Calculated properties

tetragonal Ba<sub>3</sub>Mn<sub>4</sub>Zn<sub>4</sub>As<sub>4</sub>Te<sub>5</sub> (P4<sub>2</sub>/mmc, tetragonal)
functional: HSE06
theoretical energy gap: 1.22 eV

tetragonal Al<sub>2</sub>SbAs (I-42d, tetragonal)
functional: HSE06
theoretical energy gap: 1.84 eV

trigonal KClO<sub>3</sub> (P3m1, trigonal)
functional: DD-RSH-CAM
theoretical energy gap: 8.39 eV
expt.: KClO3 (P21/m): band gap = 8.0 eV (reflection and photoemission yield spectra)

orthorhombic Cs<sub>4</sub>CuAu<sub>3</sub>Ge<sub>4</sub>S<sub>16</sub> (Cmmm, orthorhombic)
functional: HSE06
theoretical energy gap: 1.92 eV

monoclinic KCN (Cc, monoclinic)
functional: DD-RSH-CAM
theoretical energy gap: 10.41 eV

CsMg(BF4)3 (R-3)
functional: DD-RSH-CAM with spin-orbit coupling
theoretical energy gap: 15.44 eV

tetragonal CoRhBi intermetallic (I-4m2, tetragonal)
functional: r2SCAN+rVV10
theoretical energy gap: 0.00 eV

hexagonal hafnium manganese aluminum carbide (Hf<sub>2</sub>Mn<sub>2</sub>AlC<sub>3</sub>) (P6<sub>3</sub>/mmc, hexagonal)
functional: r2SCAN
theoretical energy gap: 0.00 eV

Ag2S2O5 (C2)
functional: r2SCAN+rVV10
theoretical energy gap: 0.82 eV

monoclinic calcium iron copper arsenide (Ca<sub>3</sub>Fe<sub>2</sub>Cu<sub>2</sub>As<sub>4</sub>) (Pm, monoclinic)
functional: r2SCAN
theoretical energy gap: 0.00 eV

orthorhombic dysprosium vanadium oxide (DyVO<sub>4</sub>) (Pbcn, orthorhombic)
functional: r2SCAN
remark: 4f levels left out
theoretical energy gap: 3.20 eV
expt.: DyVO4 (I41/amd): band gap = 3.72 eV (powder, diffuse reflectance)

monoclinic scandium nickel silicide (ScNi<sub>4</sub>Si<sub>3</sub>) (P2<sub>1</sub>/m, monoclinic)
functional: r2SCAN
theoretical energy gap: 0.00 eV

tetragonal SrHgSb<sub>2</sub>O<sub>7</sub> (P4<sub>1</sub>22, tetragonal)
functional: HSE06
theoretical energy gap: 1.93 eV

Re(NH3)2O(OH)2·2H2O (C2/m)
functional: HSE06
theoretical energy gap: 0.00 eV

triclinic titanium osmium copper telluride (Ti<sub>8</sub>OsCu<sub>2</sub>Te) (P-1, triclinic)
functional: HSE06+D3
theoretical energy gap: 0.00 eV

monoclinic Ge<sub>3</sub>SiTe<sub>5</sub> (Pc, monoclinic)
functional: r2SCAN+rVV10
theoretical energy gap: 0.00 eV

orthorhombic scandium aluminum phosphide (ScAlP<sub>2</sub>) (Pmn2<sub>1</sub>, orthorhombic)
functional: r2SCAN+rVV10
theoretical energy gap: 0.00 eV

crocoite (PbCrO<sub>4</sub>)
functional: HSE06
theoretical energy gap: 3.01 eV
expt.: band gap = 2.3 eV

monoclinic sodium iron fluoride (Na<sub>3</sub>FeF<sub>6</sub>) (P2<sub>1</sub>/c, monoclinic)
functional: HSE06
theoretical energy gap: 5.39 eV

tetragonal lithium scandium gallium hydride (LiSc<sub>3</sub>Ga<sub>2</sub>H<sub>4</sub>) (P4/mmm, tetragonal)
functional: r2SCAN
theoretical energy gap: 0.00 eV

Ba4Fe5Ga3O16 (P1)
functional: HSE06
theoretical energy gap: 4.62 eV

cubic CsPO<sub>3</sub> (P2<sub>1</sub>3, cubic)
functional: r2SCAN0
theoretical energy gap: 7.80 eV

Cu2NiWS5 (P21/m)
functional: HSE06+D3
theoretical energy gap: 0.00 eV

orthorhombic Ti<sub>2</sub>CrSn<sub>4</sub> intermetallic (Ama2, orthorhombic)
functional: r2SCAN
theoretical energy gap: 0.00 eV